Calculated properties

Task: estimate the SG4 result for BeZnS2 [Pmn21].
Answer: maximum phonon frequency at Γ (simulation cell) 593.0 1/cm

Q: What does HSE give for PtCu [Pm-3m]?
A: The volume is 13.5 Å3/atom.

Task: estimate the rigid-ion Morse (force field) result for ilmenite-type CaSnO3 ((0001) plane strained biaxially by +1%).
Answer: volume 13.5 Å3/atom
When unstrained CaSnO3 (R-3) is measured, the volume is 13.29 Å³/atom (diffraction).

Q: What does HSE give for 2H-ZnS (remark: without LO-TO splitting)?
A: The highest Γ-point phonon frequency is 334 1/cm.
Experiment gives ZnS (F-43m) a highest zone-centre phonon of 278 cm⁻¹ (at 16 K, by Raman scattering).

Task: estimate the GGA-PBEsol result for Ca2HgF6 [Immm] ((001) plane strained biaxially by -1.2%).
Answer: E_strain 1.623 meV atom⁻¹ and average in-plane normal stress (+ tensile, − compressive) -1.618 GPa

Task: estimate the r2SCAN0 result for GaAl2B2Sb5 [R3m] (uniaxially strained by -1% along [0001]).
Answer: computed VBM–CBM gap 0.99 eV

Q: What does GGA-PBEsol give for fluorite-type CoSi2 [Fm-3m] (remark: without LO-TO splitting)?
A: The highest Γ-point phonon frequency is 343 1/cm.

Task: estimate the WC result for ScMn2Si2 [I4/mmm] (lattice fixed to that of DyMn2Si2).
Answer: net magnetization 0.70 Bohr magnetons per atom

Q: What does LDA give for BaIr2Sb2 [I4/mmm]?
A: The density of states within about 0.2 eV of the Fermi energy is 0.516 states/eV per atom.

Task: estimate the GGA-PBEsol result for A15 V3Al (uniaxially strained by -0.75% along [110]).
Answer: frequency of the lowest Γ-point optical mode (negative values denote imaginary frequencies) 100.8 1/cm

Task: estimate the r²SCAN result for InGa3P4 [R3m].
Answer: frequency of the lowest Γ-point optical mode (negative values denote imaginary frequencies) 54.39 1/cm, orientationally averaged electronic relative permittivity ε_r,∞ 9.540 and zero-frequency electronic refractive index (directional average) 3.089

Q: What does PET-MAD-S 1.6 (machine-learned potential) give for Fr3Cs3H2Br4 [C2/m]?
A: The E_f is -1.42 eV atom⁻¹.

Q: What does r²SCAN give for Ta4Ge3P [C2]?
A: The E_f is -0.27 eV atom⁻¹.

Task: estimate the GGA-PBEsol result for Li2B [R-3m].
Answer: density of states within about 0.2 eV of the Fermi energy 0.261 states/eV per atom, directionally averaged bare plasma frequency 4.925 eV, ab-plane unscreened plasma frequency 5.658 eV, intraband plasma frequency ω_p (E ∥ c) 2.957 eV, ρ × λ (directional average) 14.53 10⁻¹⁶ Ω m² and basal-plane resistivity scaling figure of merit (ρ_0λ) 11.23 10⁻¹⁶ Ω m²

Q: What does HSE give for SnSiGe2 [P-4m2] (P = 1 GPa)?
A: The computed E_g (direct) is 0.806 eV.

Task: estimate the r²SCAN result for delafossite CuInO2 [R-3m] (uniaxially strained by +1.5% along [11-20]).
Answer: E_strain 1.322 meV atom⁻¹ and uniaxial normal stress (compression negative) 2.055 GPa

Q: What does GGA-PBEsol give for LaMgZn2Al2 [P-3m1]?
A: The room-temperature resistivity is 34.5 μΩ·cm.

Q: What does r²SCAN give for MgCd2ZnSe4 [Pm] (P = 2 GPa)?
A: The longest Mg–neighbour distance in the first coordination sphere is 2.587 Å and the volume change is -3.427 %.

Task: estimate the HSE result for NbNiSn [F-43m] (remark: doubtful: it includes the strain energy of another functional's geometry).
Answer: E_f -0.20 eV atom⁻¹

Task: estimate the HSE result for BaGa2B2O7 [R32].
Answer: E_f -2.44 eV atom⁻¹

Task: estimate the PET-OMAD-S (machine-learned potential) result for TaW2N3 [R32].
Answer: Hill shear modulus 157.2 GPa, Young's modulus (Voigt–Reuss–Hill average) 410.3 GPa, maximum phonon frequency at Γ (simulation cell) 526.1 1/cm, ΔH_mix relative to WN (P-6m2) and TaN (P-6m2) -31.38 meV atom⁻¹, Voigt-Reuss-Hill Poisson ratio ν_VRH 0.305 and speed of sound (longitudinal, polycrystalline) 5.938 km s⁻¹

Q: What does r²SCAN give for SrAuSn [P4/nmm] (lattice fixed to that of SrRhSn)?
A: The phonon-induced electrical resistivity parallel to the basal plane at room temperature is 69.51 μΩ·cm, the phonon-limited resistivity along the c axis at room temperature is 177.6 μΩ·cm, the λ_ep is 0.799 and the electronic mean free path at room temperature is 2.823 nm.

Q: What does PET-OMAD-S (machine-learned potential) give for MgCdZn2Te2S2 [P2]?
A: The Hill shear modulus is 19.44 GPa, the Young's modulus (Voigt–Reuss–Hill average) is 51.79 GPa, the maximum phonon frequency at Γ (simulation cell) is 320.2 1/cm, the ΔH_mix relative to MgCdZn2S4 (P-42m) and MgCdZn2Te4 (P-42m) is 46.58 meV atom⁻¹, the Voigt-Reuss-Hill Poisson ratio ν_VRH is 0.332 and the speed of sound (longitudinal, polycrystalline) is 4.037 km s⁻¹.

Task: estimate the GGA-PBEsol result for Ag3Pt5 [Amm2].
Answer: cell length a 4.644 Å, lattice constant b 5.513 Å, c-axis lattice parameter 9.727 Å, ρ 17.32 g/cm^3, mean nearest-neighbour distance 2.727 Å and Ag–neighbour distance averaged over the 12 closest atoms 2.809 Å

Q: What does r²SCAN give for ZrTi2TaGe2 [P4mm]?
A: The volume is 17.1 Å3/atom.

Task: estimate the HSE result for RbScHgBr6 [P312].
Answer: computed VBM–CBM gap 3.21 eV

Q: What does r²SCAN give for In2AlAs2Sb [P3m1] (lattice fixed to that of In2AlP2Sb)?
A: The frequency of the lowest Γ-point optical mode (negative values denote imaginary frequencies) is 31.62 1/cm.

Task: estimate the PBEsol+D3(BJ) result for RbAgS [P63/mmc].
Answer: frequency of the lowest Γ-point optical mode (negative values denote imaginary frequencies) 54.29 1/cm

Q: What does GGA-PBEsol give for BeTe [P42/mnm] (uniaxially strained by -2% along [110]) (remark: without LO-TO splitting)?
A: The highest Γ-point phonon frequency is 512 1/cm.
When BeTe (F-43m) is measured, the highest zone-centre phonon is 461 cm⁻¹ (film, Raman scattering).

Q: What does r²SCAN give for Mg3HfTi2Ir3Al3 [Imm2] (remark: doubtful)?
A: The orientationally averaged effective hole mass (harmonic average) is 0.745 m0.

Q: What does LDA give for Hf2GaC [R3m]?
A: The E_f is -0.79 eV atom⁻¹.

Q: What does MACE-MPA-0 (machine-learned potential) give for Ag2ZnSiO4 [I-42m]?
A: The bulk modulus B is 103 GPa.